Within r2SCAN meta-GGA, orthorhombic CoTi₂Ta₂NbO₁₂ (Cmm2, orthorhombic) is found to have a volume of 11.2 Å³ per atom. hexagonal Ta₃₆SnSi₁₇C₁₈ (P-6m2, hexagonal) was studied in GGA-PBEsol, where its formation energy equals -0.59 eV per atom. Within r2SCAN meta-GGA, orthorhombic Co₂NiIr(001) (Cmcm, orthorhombic) (remark: on (001), C next to Ir, H to Co, Ir and Ni) is found to have an energy of CH4's fragments side by side in r2SCAN of -0.17 eV. Within r2SCAN meta-GGA, triclinic RbGa₄O(OH)₃F₈(001) (P1, triclinic) is found to have a surface energy of 0.46 J/m². Within r2SCAN meta-GGA, orthorhombic W₃₁N₄₈(120) (Amm2, orthorhombic) is found to have a surface energy of 2.07 J/m². In the lab, AsO2 (Pnma) shows a volume of 13.63 Å³/atom (diffraction). Within r2SCAN+rVV10, orthorhombic arsenic dioxide (Pna2₁, orthorhombic) is found to have a volume of 10.4 Å³ per atom. GdCuHg2Cd12S16 (I-42m) was studied in r2SCANh, where its calculated band gap equals 1.21 eV. As measured, Fe2TiO5 (Cmcm) has a volume of 11.32 Å³/atom (diffraction). Within r2SCAN+U, pseudobrookite iron(III) titanate is found to have a volume of 11.5 Å³ per atom. Within r2SCAN meta-GGA, monoclinic Gd₁₂Ga₄O₂₃ (Pm, monoclinic) is found to have a density of 7.58 g/cm³, an energy above competing phases of 33 meV/atom and a cohesive energy of 6.51 eV/atom. Within r2SCAN+rVV10, hexagonal V₁₈Te₁₇ (P-6m2, hexagonal) is found to have a formation energy of -0.54 eV per atom. Within r2SCAN meta-GGA, Y4NiO7 (C2/m) is found to have a density of 5.72 g/cm³, an energy above competing phases of 90 meV/atom and a cohesive energy of 6.74 eV/atom. Within r2SCAN meta-GGA, tetragonal beryllium selenide(100) (P4₂/mnm, tetragonal) is found to have an ionization potential of 6.36 eV. The (331) surface of D03 Ta3W (Fm-3m) was studied in r2SCAN meta-GGA, where its work function equals 4.32 eV. triclinic Sr₇Sn₂₃Sb₂O₃₂(010) (P1, triclinic) was studied in r2SCAN meta-GGA, where its surface energy equals 0.34 J/m². Within r2SCAN meta-GGA, tetragonal KPtGa₆(001) (P4/nbm, tetragonal) is found to have a surface energy of 0.32 J/m². Within r2SCAN+rVV10, InTa2Se4 (Pmm2) is found to have a net magnetic moment of 0.00 μB per atom.